DFT results

| compound | symmetry | system | method | result | experiment |
|---|---|---|---|---|---|
| Na4OBr2 | I4/mmm | - | DFT (LDA) | cell parameter a 4.395 Å; c-axis length 14.51 Å; density 3.173 g/cc; mean nearest-neighbour distance 2.391 Å; smallest interatomic separation 2.197 Å | a = 4.521, c = 14.908 Å (X-ray diffraction) |
| Mo4S3Te5 | Pm | Br substituting for S (site 3 of 3), 1 in 6 | rev-vdW-DF2 | cell parameter a 5.882 Å; b lattice parameter 3.400 Å; c-axis length 13.72 Å; average distance from the dopant site to its 3 nearest neighbors 2.613 Å; per-atom volume change ΔV/V0 0.467 % | - |